Calculated properties

- MoN (P6_3/mmc, #194), +0.8% uniaxial strain along [11-20]: DFT (PBEsol) near-Fermi-level density of states (DOS, window half-width ≈ 0.2 eV) 0.384 states/eV per atom, energy difference ΔE with respect to the unstrained lattice 0.990 meV per atom, tension-positive uniaxial stress 4.217 GPa
- In3GaSbBi3 (Pmm2, #25): DFT (LDA) (remark: doubtful) near-Fermi-level density of states (DOS, window half-width ≈ 0.2 eV) 0.301 states/eV per atom
- Hf2ZrS6, sheet, +0.75% biaxial strain in its plane: PET-MAD-S 1.6 (machine-learned potential) energy difference ΔE with respect to the unstrained lattice 1.198 meV per atom, mean in-plane 2D stress (positive = tensile) 0.647 N/m
- SnGeSi2O8 (Cmm2, #35), -3% biaxial strain in the (001) plane: DFT (r2SCAN) mean atomic volume 8.8 Å3/atom
- CaZn2 (P6/mmm, #191), -1% biaxial strain in the (0001) plane: DFT (r2SCAN) near-Fermi-level density of states (DOS, window half-width ≈ 0.2 eV) 0.626 states/eV per atom, mean magnitude of the group velocity on the Fermi surface 6.522 10⁵ m/s, half-trace of the in-plane stress tensor (compression negative) -0.737 GPa
- LuYO3 (P3m1, #156): SevenNet-l3i5 (machine-learned potential) bulk modulus B 145 GPa
- rock-salt LiCl: SevenNet-0 (machine-learned potential) polycrystalline longitudinal sound velocity 5.873 km s⁻¹, transverse acoustic velocity vT in polycrystalline form 3.276 km s⁻¹, Debye temperature from elastic constants 422.8 K [experiment: longitudinal speed of sound = 5.273 km/s (rock salt, 295 K, Hill average of measured single-crystal constants, ultrasonic pulse), transverse speed of sound = 3.058 km/s (298 K), Debye temperature = 422 K (calorimetric, low-temperature limit)]
- Pd4Se (P-42_1c, #114), +0.5% uniaxial strain along [001]: DFT (PBEsol) mean atomic volume 15.4 Å3/atom